DFT results

Cs5HBr4 (space group C2/m) by DD-RSH-CAM+SOC -> computed band gap 5.94 eV
LiMgAs (space group F-43m) by GW (G0W0@HSE06) -> computed band gap 2.34 eV
Hf3W3Ge2Si (space group P-62m) by SCAN -> computed band gap 0.00 eV
BeZn4Se3Te2 (space group Imm2), -0.5% strain applied along the [010] axis by r²SCAN -> computed band gap 1.77 eV
fluorite-type cobalt disilicide (space group Fm-3m), (111) biaxial strain, ε = +1% by HSE06 -> computed band gap 0.00 eV
LuNi (space group Pm-3m), in the ScNi lattice by r2SCAN+rVV10 -> computed band gap 0.00 eV
InN (indium nitride) by r2SCAN+D3(BJ) (remark: doubtful: the gap is so narrow that the bands may be crossed or inverted) -> computed band gap 0.10 eV [expt.: band gap = 0.7 eV (photoluminescence)]
SrCaPdGa (space group Amm2) by HISS -> computed band gap 0.00 eV
antifluorite lithium telluride, (001) plane strained biaxially by -1.5%, remaining dimensions unchanged by rev-vdW-DF2 -> computed band gap 2.45 eV
CsAuPbTe2 (space group Cmme) by sX-LDA -> computed band gap 0.77 eV
CoNiCu8 (space group P2/m) by HSE06 -> computed band gap 0.00 eV
InScTi2Ag2 (space group I4mm) by PBEsol -> computed band gap 0.00 eV
PbSO (space group P21212) by HSE06 -> computed band gap 0.00 eV
La2AuNi2 (space group Immm) by PBEsol+DMFT -> computed band gap 0.00 eV
Rb2HOBr (space group P21/m), uniaxially strained by +1% along [001], zero transverse strain by DSH -> computed band gap 7.54 eV
MgAlInSe4 (space group Imma) by HSE06 -> computed band gap 1.89 eV
MgSe (magnesium selenide) (space group R3m) by HSE12 -> computed band gap 3.96 eV [expt.: MgSe (zinc blende, F-43m): band gap = 4.05 eV (300 K)]
ScCu2YO4 (space group P-3m1), on the lattice of ScCu2InO4 by v2-sregTM -> computed band gap 2.43 eV
VAu3 (space group R-3m) by PBEsol -> computed band gap 0.00 eV
Sr2FeO2F2 (space group I4/mmm), -3.6% uniaxial strain along [110] by PBEsol+SOC -> computed band gap 0.00 eV
kesterite-type copper zinc germanium sulfide, (100) biaxial strain, ε = +1% by DD-PBE0+SOC -> computed band gap 1.64 eV [expt.: unstrained Cu2ZnGeS4 (kesterite, I-4): optical gap = 1.85 eV (powder, 298 K, direct-transition Tauc plot, synthesized with 5% sulfur excess, diffuse reflectance)]
MgZnGeS4 (space group I-4), +2.4% uniaxial strain along [110] by optB88-vdW -> computed band gap 2.03 eV
AgGaZn5 (space group P4/mmm) by r²SCAN -> computed band gap 0.00 eV
La4TeSe3At4 (space group Cm) by HSE06+D3(BJ) -> computed band gap 2.71 eV
CdTa2O6 (cadmium metatantalate) (space group Imm2), in the ZnTa2O6 lattice by HSE06 -> computed band gap 4.44 eV
AgInSe2 (silver indium selenide) (space group R-3m), (11-20) biaxial strain, ε = -1.5% by r²SCAN -> computed band gap 0.00 eV [expt.: unstrained AgInSe2 (I-42d): band gap = 1.24 eV (single crystal, 80 K, optical absorption edge)]
FrAu3Se2 (space group C2/m) by PBEsol -> computed band gap 1.62 eV
fergusonite lanthanum niobate, +0.8% strain applied along the [001] axis by r²SCAN -> computed band gap 4.38 eV [expt.: unstrained LaNbO4 (monoclinic fergusonite, C2/c): band gap = 4.35 eV (powder, UV-vis diffuse reflectance)]
CuCdAlS3 (space group Cm) by revTPSS -> computed band gap 0.78 eV
MgZrF6 (magnesium hexafluorozirconate) (space group C2/m) by Hartree-Fock -> computed band gap 19.05 eV
SnPtS4 (space group Imma), in the SnPtSe4 lattice by HSE06 -> computed band gap 1.80 eV
ScGaF6 (space group R-3) by RS-DDH+SOC -> computed band gap 12.27 eV